Compound; Symmetry; measured; Theory; Result
CeOsPN; P4/nmm; -; DFT-r2SCAN; minimum over directions of the r2SCAN phonon-limited resistivity ρ at 300 K 19.01 μΩ cm
PdBaC3; P6/mmm; -; DFT-r2SCAN; "minimum over directions of the r2SCAN phonon-limited resistivity ρ at 300 K 8.62 μΩ cm; ratio of the largest to the smallest principal resistivity calculated with r2SCAN 42.62; phonon-limited resistivity at 77 K from the Ziman formula (r2SCAN) 2.36 μΩ cm; phonon-limited (1/ρ)(dρ/dT) at T = 300 K from r2SCAN 0.42 % per K; r2SCAN Drude scattering time τ at 300 K 21.2 fs; r2SCAN plasma frequency 4.25 eV"
L12 titanium trialuminide; Pm-3m; -; DFT-r2SCAN; "minimum over directions of the r2SCAN phonon-limited resistivity ρ at 300 K 10.83 μΩ cm; ratio of the largest to the smallest principal resistivity calculated with r2SCAN 1; ρ_ph(77 K) from Ziman's resistivity formula 0.86 μΩ cm; phonon-limited (1/ρ)(dρ/dT) at T = 300 K from r2SCAN 0.41 % per K; r2SCAN Drude scattering time τ at 300 K 12.5 fs; r2SCAN plasma frequency 6.02 eV"
Pd2Na; Fd-3m; -; DFT-r2SCAN; "minimum over directions of the r2SCAN phonon-limited resistivity ρ at 300 K 9.90 μΩ cm; ratio of the largest to the smallest principal resistivity calculated with r2SCAN 1; phonon-limited resistivity at 77 K from the Ziman formula (r2SCAN) 1.84 μΩ cm; phonon-limited (1/ρ)(dρ/dT) at T = 300 K from r2SCAN 0.35 % per K; τ_Drude(300 K) 19.1 fs; r2SCAN plasma frequency 5.08 eV"
Pt2AgIn; I4/mmm; -; DFT-r2SCAN; "minimum over directions of the r2SCAN phonon-limited resistivity ρ at 300 K 2.88 μΩ cm; ratio of the largest to the smallest principal resistivity calculated with r2SCAN 1.73; phonon-limited resistivity at 77 K from the Ziman formula (r2SCAN) 0.83 μΩ cm; phonon-limited (1/ρ)(dρ/dT) at T = 300 K from r2SCAN 0.345 % per K; r2SCAN Drude scattering time τ at 300 K 24.5 fs; r2SCAN plasma frequency 7.06 eV"
YRh2In; Fm-3m; -; DFT-r2SCAN; "minimum over directions of the r2SCAN phonon-limited resistivity ρ at 300 K 16.02 μΩ cm; ratio of the largest to the smallest principal resistivity calculated with r2SCAN 1; phonon-limited resistivity at 77 K from the Ziman formula (r2SCAN) 2.73 μΩ cm; phonon-limited (1/ρ)(dρ/dT) at T = 300 K from r2SCAN 0.355 % per K; τ_Drude(300 K) 35.5 fs; r2SCAN plasma frequency 2.93 eV"
half-Heusler BiCuMg; -; -; DFT-r2SCAN; minimum over directions of the r2SCAN phonon-limited resistivity ρ at 300 K 17.68 μΩ cm
Be3Pd2Ni; P4/mmm; -; DFT-r2SCAN; "minimum over directions of the r2SCAN phonon-limited resistivity ρ at 300 K 7.15 μΩ cm; ratio of the largest to the smallest principal resistivity calculated with r2SCAN 1.47; phonon-limited resistivity at 77 K from the Ziman formula (r2SCAN) 0.94 μΩ cm; phonon-limited (1/ρ)(dρ/dT) at T = 300 K from r2SCAN 0.41 % per K; r2SCAN Drude scattering time τ at 300 K 17.1 fs; r2SCAN plasma frequency 5.98 eV"
LiHo2Ni2B6; Cmmm; -; DFT-r2SCAN; "minimum over directions of the r2SCAN phonon-limited resistivity ρ at 300 K 21.57 μΩ cm; ratio of the largest to the smallest principal resistivity calculated with r2SCAN 1.73; phonon-limited resistivity at 77 K from the Ziman formula (r2SCAN) 2.37 μΩ cm; temperature coefficient of the phonon-limited resistivity at 300 K 0.472 % per K; r2SCAN Drude scattering time τ at 300 K 17.0 fs; r2SCAN plasma frequency 3.24 eV"
Cu2CaSi; P63/mmc; -; DFT-r2SCAN; "minimum over directions of the r2SCAN phonon-limited resistivity ρ at 300 K 9.05 μΩ cm; ratio of the largest to the smallest principal resistivity calculated with r2SCAN 4.22; ρ_ph(77 K) from Ziman's resistivity formula 1.97 μΩ cm; phonon-limited (1/ρ)(dρ/dT) at T = 300 K from r2SCAN 0.363 % per K; r2SCAN Drude scattering time τ at 300 K 13.4 fs; r2SCAN plasma frequency 5.48 eV"
Os2BaP2; I4/mmm; -; DFT-r2SCAN; minimum over directions of the r2SCAN phonon-limited resistivity ρ at 300 K 22.88 μΩ cm
NbTiB4; P6/mmm; -; DFT-r2SCAN; "minimum over directions of the r2SCAN phonon-limited resistivity ρ at 300 K 5.79 μΩ cm; ratio of the largest to the smallest principal resistivity calculated with r2SCAN 1.06; ρ_ph(77 K) from Ziman's resistivity formula 0.28 μΩ cm; phonon-limited (1/ρ)(dρ/dT) at T = 300 K from r2SCAN 0.50 % per K; r2SCAN Drude scattering time τ at 300 K 18.0 fs; r2SCAN plasma frequency 6.79 eV"
Sr2PtH4; I4/mmm; -; DFT-r2SCAN; "minimum over directions of the r2SCAN phonon-limited resistivity ρ at 300 K 30.83 μΩ cm; ratio of the largest to the smallest principal resistivity calculated with r2SCAN 1.89; phonon-limited resistivity at 77 K from the Ziman formula (r2SCAN) 4.62 μΩ cm; phonon-limited (1/ρ)(dρ/dT) at T = 300 K from r2SCAN 0.471 % per K; r2SCAN Drude scattering time τ at 300 K 24.1 fs; r2SCAN plasma frequency 2.36 eV"
AlIrMgLi; R-3m; -; DFT-r2SCAN; minimum over directions of the r2SCAN phonon-limited resistivity ρ at 300 K 7.63 μΩ cm
Sn4Co4Pa3Th; I-42m; -; DFT-r2SCAN; "minimum over directions of the r2SCAN phonon-limited resistivity ρ at 300 K 189.08 μΩ cm; ratio of the largest to the smallest principal resistivity calculated with r2SCAN 1; phonon-limited resistivity at 77 K from the Ziman formula (r2SCAN) 41.28 μΩ cm; phonon-limited (1/ρ)(dρ/dT) at T = 300 K from r2SCAN 0.342 % per K; r2SCAN Drude scattering time τ at 300 K 6.7 fs; r2SCAN plasma frequency 1.97 eV"
L12 ScGa3; Pm-3m; -; DFT-r2SCAN; "minimum over directions of the r2SCAN phonon-limited resistivity ρ at 300 K 12.61 μΩ cm; ratio of the largest to the smallest principal resistivity calculated with r2SCAN 1; ρ_ph(77 K) from Ziman's resistivity formula 1.93 μΩ cm; phonon-limited (1/ρ)(dρ/dT) at T = 300 K from r2SCAN 0.36 % per K; r2SCAN Drude scattering time τ at 300 K 7.6 fs; r2SCAN plasma frequency 7.14 eV"
NbZrCAs; P-3m1; -; DFT-r2SCAN; "minimum over directions of the r2SCAN phonon-limited resistivity ρ at 300 K 20.38 μΩ cm; ratio of the largest to the smallest principal resistivity calculated with r2SCAN 1.09; phonon-limited resistivity at 77 K from the Ziman formula (r2SCAN) 1.95 μΩ cm; phonon-limited (1/ρ)(dρ/dT) at T = 300 K from r2SCAN 0.42 % per K; r2SCAN Drude scattering time τ at 300 K 24.2 fs; r2SCAN plasma frequency 3.10 eV"
MgRh2Al; P4/mmm; -; DFT-r2SCAN; "minimum over directions of the r2SCAN phonon-limited resistivity ρ at 300 K 2.89 μΩ cm; ratio of the largest to the smallest principal resistivity calculated with r2SCAN 1.09; phonon-limited resistivity at 77 K from the Ziman formula (r2SCAN) 0.39 μΩ cm; phonon-limited (1/ρ)(dρ/dT) at T = 300 K from r2SCAN 0.38 % per K; r2SCAN Drude scattering time τ at 300 K 43.5 fs; r2SCAN plasma frequency 6.15 eV"
TiSiTe; P4/nmm; -; DFT-r2SCAN; "minimum over directions of the r2SCAN phonon-limited resistivity ρ at 300 K 12.03 μΩ cm; ratio of the largest to the smallest principal resistivity calculated with r2SCAN 15.69; phonon-limited resistivity at 77 K from the Ziman formula (r2SCAN) 1.76 μΩ cm; phonon-limited (1/ρ)(dρ/dT) at T = 300 K from r2SCAN 0.406 % per K; r2SCAN Drude scattering time τ at 300 K 25.9 fs; r2SCAN plasma frequency 3.29 eV"
Os2ThSi2; I4/mmm; -; DFT-r2SCAN; "minimum over directions of the r2SCAN phonon-limited resistivity ρ at 300 K 13.73 μΩ cm; ratio of the largest to the smallest principal resistivity calculated with r2SCAN 2.41; phonon-limited resistivity at 77 K from the Ziman formula (r2SCAN) 3.84 μΩ cm; phonon-limited (1/ρ)(dρ/dT) at T = 300 K from r2SCAN 0.368 % per K; r2SCAN Drude scattering time τ at 300 K 11.7 fs; r2SCAN plasma frequency 4.30 eV"
ScTiB2C; R3m; -; DFT-r2SCAN; "minimum over directions of the r2SCAN phonon-limited resistivity ρ at 300 K 12.98 μΩ cm; ratio of the largest to the smallest principal resistivity calculated with r2SCAN 1.34; phonon-limited resistivity at 77 K from the Ziman formula (r2SCAN) 0.39 μΩ cm; temperature coefficient of the phonon-limited resistivity at 300 K 0.55 % per K; r2SCAN Drude scattering time τ at 300 K 17.3 fs; r2SCAN plasma frequency 4.46 eV"
C54 titanium disilicide; Fddd; plasma energy 4.2 eV (Drude fit to optical constants); DFT-r2SCAN; "minimum over directions of the r2SCAN phonon-limited resistivity ρ at 300 K 10.35 μΩ cm; ratio of the largest to the smallest principal resistivity calculated with r2SCAN 1.13; ρ_ph(77 K) from Ziman's resistivity formula 0.73 μΩ cm; phonon-limited (1/ρ)(dρ/dT) at T = 300 K from r2SCAN 0.42 % per K; r2SCAN Drude scattering time τ at 300 K 15.5 fs; r2SCAN plasma frequency 5.32 eV"
B2 CuPd; -; -; DFT-r2SCAN; "minimum over directions of the r2SCAN phonon-limited resistivity ρ at 300 K 3.71 μΩ cm; ratio of the largest to the smallest principal resistivity calculated with r2SCAN 1; phonon-limited resistivity at 77 K from the Ziman formula (r2SCAN) 0.62 μΩ cm; phonon-limited (1/ρ)(dρ/dT) at T = 300 K from r2SCAN 0.358 % per K; r2SCAN Drude scattering time τ at 300 K 36.7 fs; r2SCAN plasma frequency 5.99 eV"
Rh2KP2; I4/mmm; -; DFT-r2SCAN; "minimum over directions of the r2SCAN phonon-limited resistivity ρ at 300 K 13.56 μΩ cm; ratio of the largest to the smallest principal resistivity calculated with r2SCAN 20.79; phonon-limited resistivity at 77 K from the Ziman formula (r2SCAN) 2.38 μΩ cm; phonon-limited (1/ρ)(dρ/dT) at T = 300 K from r2SCAN 0.39 % per K; r2SCAN Drude scattering time τ at 300 K 20.0 fs; r2SCAN plasma frequency 3.51 eV"